{"compound": "Hf3TiCr2Si4", "space_group": "#38", "method": "optB86b-vdW", "remark": "doubtful: it includes the strain energy of another functional's geometry", "formation enthalpy [eV/atom]": -0.6}
{"compound": "Mg3Ir2RhIn3", "space_group": "#189", "system": "neutral In on the Ir site, supercell size: 27 atoms, reference: pure elements", "method": "BLYP", "remark": "doubtful: it includes the strain energy of another functional's geometry", "defect formation enthalpy ΔHf [eV]": 1.9}
{"compound": "CaCu2P2", "space_group": "#129", "system": "neutral Ca on the Cu site (5-fold site), supercell size: 30 atoms, reference: pure elements", "method": "PET-OMat-S (machine-learned potential)", "remark": "doubtful: the cell, or its vacuum, may be too small for this result", "defect formation enthalpy ΔHf [eV]": 1.1}
{"compound": "YCd2SbO6", "space_group": "#146", "system": "neutral Cd monovacancy (site 2 of 2), supercell size: 40 atoms", "method": "GGA-PBEsol", "cell spin magnetic moment [Bohr magnetons]": 1.983, "largest local magnetic moment (spin contribution) [Bohr magnetons]": 0.153}
{"compound": "HfIn2", "space_group": "#123", "system": "Sn at the In position, site fraction 1/16", "method": "r²SCAN", "unit-cell edge length a [angstrom]": 3.124, "unit-cell parameter c [angstrom]": 7.239, "average distance from the dopant site to its 9 nearest neighbors [angstrom]": 3.087, "lattice volume change on a per-atom basis [%]": 0.288}
{"compound": "Nb2CuSi2", "space_group": "#71", "system": "(100) slab, 12.8 Å thick", "method": "BEEF-vdW", "E_vac − EF [eV]": 4.5}
{"compound": "GdPdBi", "space_group": "F-43m", "method": "PBEsol+U", "calculated band gap [eV]": 0.0, "lab value": "band gap 0.07 eV (polycrystal, thermal activation of resistivity above room temperature)"}
{"compound": "Y3AgAl3Ge2", "space_group": "#189", "system": "(10-10) slab, 12.1 Å thick", "method": "GGA-PBEsol", "E_vac − EF [eV]": 3.0}
{"compound": "SrTi4O8", "space_group": "#166", "system": "La at the Sr position, site fraction 1/4", "method": "GGA-PBEsol", "density of states N(E) averaged over approximately EF ± 0.4 eV [states/eV per atom]": 0.536}
{"compound": "Ag4Cu3Pd3", "space_group": "#65", "method": "GGA-PBEsol", "remark": "doubtful: the cell and its end members may not have kept one structure", "mixing energy relative to Ag2Cu3 and Ag2Pd3 in the I4/mmm structure [meV/atom]": -47.72}
{"compound": "Na2PdS2", "space_group": "#36", "method": "HLE17", "calculated largest spacing between adjacent energy levels near the Fermi level [eV]": 1.300, "calculated energy gap between occupied and unoccupied states [eV]": 1.300}
{"compound": "MgPbSSe", "space_group": "#187", "system": "(11-20) slab, 5.9 Å thick", "method": "HSE06@PBE", "calculated min. direct gap [eV]": 1.197}